Calculated properties

Compound	Symmetry	Method	Remark	Result	measured
ordered Ge₀.₅Sn₀.₅O	#8	GGA-PBEsol	-	Hill-averaged shear modulus G_H 28.05 GPa; Hill Young's modulus E_H 70.64 GPa	-
SrPbO₃	#74	SevenNet-0 (machine-learned potential)	-	Hill-averaged shear modulus G_H 41.93 GPa; Hill Young's modulus E_H 110.6 GPa; ω_max(Γ) of the simulation cell 566.9 cm-1; Poisson's ratio (Voigt–Reuss–Hill average) 0.319; longitudinal wave speed c_L in a polycrystal 4.632 km/s; polycrystalline transverse sound velocity 2.388 km/s	-
Na3PN2O6	Imm2	SevenNet-0 (machine-learned potential)	-	Hill-averaged shear modulus G_H 6.78 GPa; Hill Young's modulus E_H 18.25 GPa; ω_max(Γ) of the simulation cell 1284 cm-1; Poisson's ratio (Voigt–Reuss–Hill average) 0.346; longitudinal wave speed c_L in a polycrystal 3.782 km/s; polycrystalline transverse sound velocity 1.834 km/s	-
TiVW₂N₂	#44	PET-OMAD-S (machine-learned potential)	-	Hill-averaged shear modulus G_H 118.3 GPa; Hill Young's modulus E_H 308.7 GPa; Poisson's ratio (Voigt–Reuss–Hill average) 0.304; longitudinal wave speed c_L in a polycrystal 5.924 km/s; polycrystalline transverse sound velocity 3.141 km/s; elastic-constant Debye temperature T_D 464.2 K	-
Zn₃STe₂	#156	MACE-MPA-0 (machine-learned potential)	-	Hill-averaged shear modulus G_H 18.40 GPa; Hill Young's modulus E_H 48.60 GPa; elastic constant C11 69.61 GPa; elastic constant C12 37.56 GPa; elastic constant C13 24.55 GPa; elastic constant C33 93.95 GPa	-
ordered GaTe₀.₅Se₀.₅	#156	MACE-MPA-0+D3(BJ) (machine-learned potential)	-	Hill-averaged shear modulus G_H 18.49 GPa; Hill Young's modulus E_H 46.23 GPa; elastic constant C11 71.21 GPa; elastic constant C12 21.83 GPa; elastic constant C13 14.16 GPa; elastic constant C33 44.20 GPa	-
zincblende InSb	-	SevenNet-l3i5 (machine-learned potential)	-	Hill-averaged shear modulus G_H 11.90 GPa; Hill Young's modulus E_H 32.30 GPa; elastic constant C11 49.41 GPa; elastic constant C12 31.81 GPa; elastic constant C44 14.56 GPa; Poisson's ratio (Voigt–Reuss–Hill average) 0.357	shear modulus 22.1 GPa (isotropic average of measured elastic constants), Young's modulus 61.9 GPa (zincblende, isotropic polycrystal average), C11 66.7 GPa (300 K), C12 36.7 GPa (ZnS type, single crystal, adiabatic), C44 31 GPa, Poisson's ratio 0.298 (isotropic average of measured elastic constants)
ordered GaSb₀.₂₅As₀.₇₅	#215	PET-OMat-S (machine-learned potential)	-	Hill-averaged shear modulus G_H 35.08 GPa; Hill Young's modulus E_H 86.55 GPa; mixing enthalpy with respect to F4̄3m GaSb and F4̄3m GaAs 22.48 meV per atom; Poisson's ratio (Voigt–Reuss–Hill average) 0.234; empirically estimated Vickers hardness 5.297 GPa; longitudinal wave speed c_L in a polycrystal 4.439 km/s	-
Al4AsP3	Pm-3m	PET-OMat-S (machine-learned potential)	-	Hill-averaged shear modulus G_H 46.52 GPa; Hill Young's modulus E_H 118.6 GPa; ω_max(Γ) of the simulation cell 278.7 cm-1; mixing enthalpy with respect to Fm3̄m AlAs and Fm3̄m AlP 15.21 meV per atom; Poisson's ratio (Voigt–Reuss–Hill average) 0.275; longitudinal wave speed c_L in a polycrystal 6.665 km/s	-
IrPd₃	#164	PET-OMat-S (machine-learned potential)	-	Hill-averaged shear modulus G_H 61.25 GPa; Hill Young's modulus E_H 166.3 GPa; elastic constant C11 314.0 GPa; elastic constant C12 158.4 GPa; elastic constant C13 129.1 GPa; elastic constant C33 296.7 GPa	-
PbScAlSnO₆	#146	SevenNet-0 (machine-learned potential)	-	Hill-averaged shear modulus G_H 58.26 GPa; Hill Young's modulus E_H 152.7 GPa; elastic constant C11 247.2 GPa; elastic constant C12 112.9 GPa; elastic constant C13 76.24 GPa; elastic constant C33 199.8 GPa	-
BiSb₃Sn₄O₁₄	#166	SevenNet-0 (machine-learned potential)	-	Hill-averaged shear modulus G_H 65.24 GPa; Hill Young's modulus E_H 172.1 GPa; ω_max(Γ) of the simulation cell 665.5 cm-1; Poisson's ratio (Voigt–Reuss–Hill average) 0.319; longitudinal wave speed c_L in a polycrystal 5.920 km/s; polycrystalline transverse sound velocity 3.053 km/s	-
Sn₅SiGe₆	#156	rev-vdW-DF2	-	Hill-averaged shear modulus G_H 26.60 GPa; Hill Young's modulus E_H 66.58 GPa; elastic constant C11 82.92 GPa; elastic constant C12 30.12 GPa; elastic constant C13 21.59 GPa	-
MgAl₄	#12	PET-OMAD-S (machine-learned potential)	-	Hill-averaged shear modulus G_H 32.43 GPa; Hill Young's modulus E_H 84.47 GPa	-
MgZnGa4O8	F-43m	GGA-PBE	-	Hill-averaged shear modulus G_H 76.15 GPa; Hill Young's modulus E_H 198.0 GPa; mixing enthalpy with respect to Fd3̄m MgGa₂O₄ and Fd3̄m ZnGa₂O₄ -1.526 meV per atom; Poisson's ratio (Voigt–Reuss–Hill average) 0.300; longitudinal wave speed c_L in a polycrystal 6.999 km/s; polycrystalline transverse sound velocity 3.739 km/s	-
Sc₃In₂GaN₆	#12	MACE-MPA-0 (machine-learned potential)	-	Hill-averaged shear modulus G_H 110.2 GPa; Hill Young's modulus E_H 274.6 GPa; ω_max(Γ) of the simulation cell 539.8 cm-1	-
MnCoPdNi	#25	MACE-MPA-0 (machine-learned potential)	-	Hill-averaged shear modulus G_H 74.30 GPa; Hill Young's modulus E_H 193.5 GPa; Poisson's ratio (Voigt–Reuss–Hill average) 0.302; longitudinal wave speed c_L in a polycrystal 5.403 km/s; polycrystalline transverse sound velocity 2.878 km/s; elastic-constant Debye temperature T_D 408.1 K	-
ordered InAl₀.₅Ga₀.₅O₃	#146	SevenNet-l3i5 (machine-learned potential)	-	Hill-averaged shear modulus G_H 76.79 GPa; Hill Young's modulus E_H 201.9 GPa; ω_max(Γ) of the simulation cell 637.8 cm-1; mixing enthalpy with respect to R32 InAlO₃ and R32 InGaO₃ -0.915 meV per atom; Poisson's ratio (Voigt–Reuss–Hill average) 0.315; longitudinal wave speed c_L in a polycrystal 6.752 km/s	-
Ga4As3P	P-43m	GGA-PBE	-	Hill-averaged shear modulus G_H 43.14 GPa; Hill Young's modulus E_H 105.9 GPa; ω_max(Γ) of the simulation cell 321.9 cm-1; mixing enthalpy with respect to F4̄3m GaAs and F4̄3m GaP 6.840 meV per atom; Poisson's ratio (Voigt–Reuss–Hill average) 0.227; empirically estimated Vickers hardness 6.515 GPa	-
diamond-cubic Ge	#227	PET-MAD-S 1.6 (machine-learned potential)	-	Hill-averaged shear modulus G_H 35.90 GPa; Hill Young's modulus E_H 89.74 GPa; elastic constant C11 95.18 GPa; elastic constant C12 42.14 GPa; elastic constant C44 43.97 GPa; Poisson's ratio (Voigt–Reuss–Hill average) 0.250	shear modulus 54.5 GPa (isotropic aggregate from single-crystal data), Young's modulus 137.1 GPa (diamond, single crystal, in the (111) plane), C11 129.2 GPa (diamond, single crystal), C12 48.3 GPa (single crystal, 298 K, adiabatic), C44 67.1 GPa (diamond structure), Poisson's ratio 0.278 (diamond cubic, 125 to 375 K)
ordered MgIn₀.₅Ga₁.₅O₄	#166	SevenNet-l3i5 (machine-learned potential)	-	Hill-averaged shear modulus G_H 65.86 GPa; Hill Young's modulus E_H 172.5 GPa; ω_max(Γ) of the simulation cell 624.1 cm-1; mixing enthalpy with respect to Fd3̄m MgGa₂O₄ and Fd3̄m MgIn₂O₄ 23.52 meV per atom; Poisson's ratio (Voigt–Reuss–Hill average) 0.309; longitudinal wave speed c_L in a polycrystal 6.771 km/s	-
Bi₅SbAs₆	#8	SevenNet-l3i5 (machine-learned potential)	-	Hill-averaged shear modulus G_H 9.13 GPa; Hill Young's modulus E_H 24.53 GPa; ω_max(Γ) of the simulation cell 197.2 cm-1; mixing enthalpy with respect to C2/m SbAs and C2/m BiAs 0.404 meV per atom	-
TiSn2S6	C2/m	PET-MAD-S 1.6+D3(BJ) (machine-learned potential)	-	Hill-averaged shear modulus G_H 23.53 GPa; Hill Young's modulus E_H 58.46 GPa; Poisson's ratio (Voigt–Reuss–Hill average) 0.242	-
Sc₄InB₂N₇	#8	PET-OMAD-S (machine-learned potential)	-	Hill-averaged shear modulus G_H 68.93 GPa; Hill Young's modulus E_H 176.6 GPa; ω_max(Γ) of the simulation cell 1344 cm-1	-
ordered In₀.₂₅Ga₀.₇₅As₀.₅Sb₀.₅	#8	GGA-PBEsol	doubtful	Hill-averaged shear modulus G_H 30.98 GPa; Hill Young's modulus E_H 78.44 GPa; Poisson's ratio (Voigt–Reuss–Hill average) 0.266; empirically estimated Vickers hardness 4.678 GPa; longitudinal wave speed c_L in a polycrystal 4.191 km/s; polycrystalline transverse sound velocity 2.366 km/s	-
Pd₄Ni₂Sn₃	#38	MACE-MPA-0 (machine-learned potential)	-	Hill-averaged shear modulus G_H 36.33 GPa; Hill Young's modulus E_H 99.94 GPa; ω_max(Γ) of the simulation cell 206.7 cm-1; Poisson's ratio (Voigt–Reuss–Hill average) 0.376; longitudinal wave speed c_L in a polycrystal 4.241 km/s; polycrystalline transverse sound velocity 1.893 km/s	-
ZnCdTi2O6	R3	GGA-PBEsol	-	Hill-averaged shear modulus G_H 53.72 GPa; Hill Young's modulus E_H 145.9 GPa; ω_max(Γ) of the simulation cell 692.3 cm-1; mixing enthalpy with respect to R3̄ ZnTiO₃ and R3̄ CdTiO₃ 9.556 meV per atom; Poisson's ratio (Voigt–Reuss–Hill average) 0.358; longitudinal wave speed c_L in a polycrystal 6.600 km/s	-
ordered Sn₀.₂₅Ge₀.₂₅Si₀.₅O₂	#5	rigid-ion Morse (force field)	-	Hill-averaged shear modulus G_H 22.32 GPa; Hill Young's modulus E_H 26.81 GPa; ω_max(Γ) of the simulation cell 1068 cm-1	-
ordered HgTe₀.₂₅S₀.₇₅	#215	PET-OMat-S (machine-learned potential)	-	Hill-averaged shear modulus G_H 14.70 GPa; Hill Young's modulus E_H 39.66 GPa; ω_max(Γ) of the simulation cell 224.6 cm-1; mixing enthalpy with respect to F4̄3m HgTe and F4̄3m HgS 20.16 meV per atom; Poisson's ratio (Voigt–Reuss–Hill average) 0.349; longitudinal wave speed c_L in a polycrystal 2.955 km/s	-
Be₂LaYO₅	#9	SevenNet-l3i5 (machine-learned potential)	-	Hill-averaged shear modulus G_H 68.11 GPa; Hill Young's modulus E_H 175.2 GPa; Poisson's ratio (Voigt–Reuss–Hill average) 0.286; longitudinal wave speed c_L in a polycrystal 6.472 km/s; polycrystalline transverse sound velocity 3.542 km/s; elastic-constant Debye temperature T_D 527.5 K	-
ordered Hg₀.₈Zn₀.₂Se	#160	PET-OMat-S (machine-learned potential)	-	Hill-averaged shear modulus G_H 15.78 GPa; Hill Young's modulus E_H 42.17 GPa; elastic constant C11 67.41 GPa; elastic constant C12 31.11 GPa; elastic constant C13 28.33 GPa; elastic constant C33 75.83 GPa	-
YSc₂In₃N₆	#12	MACE-MPA-0+D3(BJ) (machine-learned potential)	-	Hill-averaged shear modulus G_H 116.5 GPa; Hill Young's modulus E_H 289.2 GPa; Poisson's ratio (Voigt–Reuss–Hill average) 0.241; longitudinal wave speed c_L in a polycrystal 7.130 km/s; polycrystalline transverse sound velocity 4.165 km/s; elastic-constant Debye temperature T_D 592.4 K	-